First-principles data

Crystal  Space group  Case  Theory  Remark  Result  expt.
strontium peroxide (SrO2)  I4/mmm  -  MACE-MPA-0 (machine-learned potential)  -  elastic tensor component C44 33.18 GPa; Poisson's ratio (Hill) 0.290; longitudinal sound velocity v_l (polycrystalline) 5.519 km/s; transverse sound velocity v_t of the polycrystalline aggregate 3.000 km/s; θ_D from the mean sound velocity 406.2 K  -
AlGaIn2O6  Cm  -  RPBE  doubtful: it includes the strain energy of another functional's geometry  formation energy -1.67 eV/atom  -
CdSb2  Pna2_1  -  AM05  -  electron band mass 0.11 m_e  -
Ge4C  I-4m2  -  PET-OMat-S (machine-learned potential)  -  formation energy 0.42 eV/atom  -
PbSi2N4  Cc  -  DFT-PBE  -  lowest q = 0 optical phonon frequency ν_opt (minus sign if imaginary) 76.36 1/cm  -
Al2Cd  P-3m1  -  PET-OMat-S (machine-learned potential)  -  elastic tensor component C11 93.32 GPa; elastic tensor component C12 64.72 GPa; elastic tensor component C13 53.33 GPa; elastic tensor component C33 72.58 GPa; elastic tensor component C44 5.20 GPa  -
Co5AgCu2  Pm  +0.8% biaxial strain in the (100) plane  DFT-PBE  -  magnetic moment per atom 1.06 μB/atom  -
alpha-diplatinum silicide  -  -  vdW-DF  doubtful: the differences between the cells may be largely numerical noise or rounding  lowest q = 0 optical phonon frequency ν_opt (minus sign if imaginary) 124.4 1/cm  -
M'-YTaO4  P2/c  at 7.5 GPa  DFT-PBE  -  longest center-to-vertex distance in the Y coordination polyhedron 2.459 Å; change in cell volume -4.908 %  -
SiO2  Pna21  +3.6% uniaxial strain along [001]  non-SCC DFTB (tight binding)  -  energy difference ΔE with respect to the unstrained lattice 4.142 meV per atom; longitudinal stress in uniaxial tension (+) or compression (−) 2.656 GPa  -
ordered HgS0.5Se0.5  R-3m  -  PET-OMAD-S (machine-learned potential)  -  elastic tensor component C44 28.01 GPa; Poisson's ratio (Hill) 0.363; longitudinal sound velocity v_l (polycrystalline) 3.319 km/s; transverse sound velocity v_t of the polycrystalline aggregate 1.538 km/s; θ_D from the mean sound velocity 185.6 K  -
KCuO  P4/mmm  -  DFT-PBE  -  formation energy -0.89 eV/atom  -
aluminium vanadate (AlVO4)  Cmmm  -  PW91  doubtful: the gap is so narrow that the bands may be inverted  electron band mass 0.86 m_e  -
zinc-blende aluminium phosphide  F-43m  cell parameters taken from GaP  PW91  -  calculated band-gap energy 1.67 eV  unstrained AlP (F-43m): band gap = 2.45 eV (300 K, indirect absorption edge)
zirconium(IV) sulfide (ZrS2)  Fm-3m  -  DFT-PBE  -  crystal density 4.202 g/cc; mean distance to the closest neighbouring atom 2.712 Å; unit-cell edge length a 6.262 Å; average S-site bond length (4 nearest neighbors) 2.712 Å  ZrS2 (hexagonal, P-3m1): density = 3.87 g/cm³
AlInZn3O6  R3m  -1% strain applied along the [0001] axis  PET-MAD-S 1.6 (machine-learned potential)  -  lowest q = 0 optical phonon frequency ν_opt (minus sign if imaginary) 54.69 1/cm  -